## Zn₂SiO₄ [Cmmm, no. 65]
RPA@r2SCAN results
heat of formation: -2.11 eV atom⁻¹
measured: Zn2SiO4 (R-3): formation enthalpy -1636.7 kJ/mol (298 K)

## ordered Hg₀.₂₅Cd₀.₇₅Se₀.₇₅Te₀.₂₅ [P3m1, no. 156]
M06-SX results
calculated lowest direct bandgap: 0.540 eV

## ordered KCl₀.₂I₀.₈ [Immm, no. 71]
hybrid DFT (HSE06) results
volume per atom: 42.8 Å³/atom

## BaAg₂SiSe₂Te₂ [C2, no. 5]
r2SCAN+D3(BJ)-ATM results
hole effective mass m_h* harmonically averaged over directions: 0.354 m_0

## ZrRhAg₂ [I4/mmm, no. 139]
MS2 results
heat of formation: -0.37 eV atom⁻¹

## high-pressure hexagonal Li₂CO₃
hybrid DFT (HSE06) results
calculated lowest direct bandgap: 6.345 eV
measured: Li2CO3 (C2/c): optical gap 7.5 eV (roughly, between 7.1 and 7.6 eV by the onset's assumed shape, at 295 K, by reflection electron energy loss spectroscopy)

## TiW₂MoSi₈ [Cmmm, no. 65]
PET-OMat-S (machine-learned potential) results
minimum optical phonon frequency ω_min at the Γ point (imaginary modes negative): 138.0 cm-1

## CsIrO2 [R-3m]
DFT (r2SCAN) results
volume per atom: 15.0 Å³/atom

## ordered Mg₄.₅Cd₀.₅In [P3̄m1, no. 164]
HISS results
calculated band gap: 0.00 eV

## LaIrBiO₆ [P312, no. 149]
DFT (r2SCAN) results
density of states N(E) averaged over approximately E_F ± 0.2 eV: 0.355 states/eV per atom
spin polarization near the Fermi level: -96.33 %
max. atomic spin moment m_s: 0.559 μB

## SnGeSi [P3̄m1, no. 164], (0001)-plane biaxial strain: +3%
DFT (PBEsol) results
calculated band gap: 0.00 eV

## AuGaSe₂ [I4̄2d, no. 122]
hybrid DFT (HSE06) results
remark: doubtful: the gap is so narrow that the bands may be inverted
conduction-band effective mass: 0.04 m_0

## Cd4Zn3S7 [R3m]
DFT (PBEsol) results
remark: doubtful
ε(0): 9.7

## MgMoSe₄ [C2/c, no. 15]
rMS-RPBEl results
density of states N(E) averaged over approximately E_F ± 0.4 eV: 0.356 states/eV per atom

## Ta₂Ru₃C₂N₃ [P3m1, no. 156]
hybrid DFT (HSE06) results
density of states N(E) averaged over approximately E_F ± 0.2 eV: 0.245 states/eV per atom

## ordered Cd₀.₂Zn₀.₈Se₀.₈Te₀.₂ [R3m, no. 160], external pressure of 1 GPa
CHGNet 0.3.0 (machine-learned potential) results
minimum optical phonon frequency ω_min at the Γ point (imaginary modes negative): 18.68 cm-1

## KNO₃-III
HSE06+BSE results
lowest direct exciton binding energy: 4.380 eV

## Sr₄SnTe₅ [I4/mmm, no. 139]
SCAN+rVV10 results
remark: doubtful: it includes the strain energy of another functional's geometry
heat of formation: -1.59 eV atom⁻¹

## Sr3Ca3PbS8 [R-3m]
rev-vdW-DF2 results
volume per atom: 26.7 Å³/atom

## Rb₂ScInI₂Br₄ [P1̄, no. 2]
DFT (r2SCAN) results
ε(0): 13.4

## VMoSi3Ge [Cm], +4.5% biaxial strain in the (100) plane
DFT-LDA results
density of states N(E) averaged over approximately E_F ± 0.2 eV: 0.373 states/eV per atom
energy relative to the unstrained structure: 64.31 meV/atom
average in-plane stress (tensile positive): 16.10 GPa

## TiIrAl₃ [P3m1, no. 156]
optB86b-vdW results
density of states N(E) averaged over approximately E_F ± 0.2 eV: 0.588 states/eV per atom

## YZn₂Al [R3̄m, no. 166], constrained to the YPd₂Al lattice
DFT (r2SCAN) results
density of states N(E) averaged over approximately E_F ± 0.2 eV: 0.393 states/eV per atom
average v_F: 6.512 10⁵ m/s
isotropically averaged Drude plasma energy: 5.241 eV
bare in-plane plasma frequency ω_p,ab: 4.815 eV
c-axis Drude plasma frequency: 6.002 eV
direction-averaged resistivity scaling figure of merit (ρ_0λ): 13.36 10⁻¹⁶ Ω m²

## BaLa2Ru [R3m]
DFT-LDA results
heat of formation: -0.10 eV atom⁻¹

## CaSiF6 [Fm-3m]
r2SCAN+D4 results
conduction-band effective mass: 0.63 m_0

## WPtAgAl [F4̄3m, no. 216]
SevenNet-l3i5 (machine-learned potential) results
minimum optical phonon frequency ω_min at the Γ point (imaginary modes negative): 28.81 cm-1

## Nb2Ta [C2/m], +1.5% uniaxial strain along [100], other dimensions held
DFT (PBEsol) results
remark: doubtful: it relaxed to a cell whose proportions differ from the given one's by over 8%; without LO-TO splitting
maximum zone-center phonon frequency (no LO-TO splitting): 192 cm-1

## NaAg₄Cl₅ [I4/mmm, no. 139], +0.75% axial strain in the [001] direction
hybrid DFT (HSE06) results
remark: without LO-TO splitting
maximum zone-center phonon frequency (no LO-TO splitting): 186 cm-1

## CBrN [Pmmn, no. 59], external pressure of 4 GPa
DD-RSH-CAM results
calculated band gap: 7.37 eV

## CuHg₂AlTe₄ [I4̄, no. 82]
DFT (PBEsol) results
bulk modulus: 49 GPa

## Hg₂ZnSSe₂ [Imm2, no. 44], constrained to the Cd₂ZnSSe₂ lattice
HLE16 results
remark: doubtful
ε_∞ (isotropic average): 7.056
n_avg (long-wavelength limit, mean over directions): 2.656

## Na₂AgAuF₄ [Pm, no. 6]
hybrid DFT (HSE06) results
remark: doubtful
calculated band gap: 0.41 eV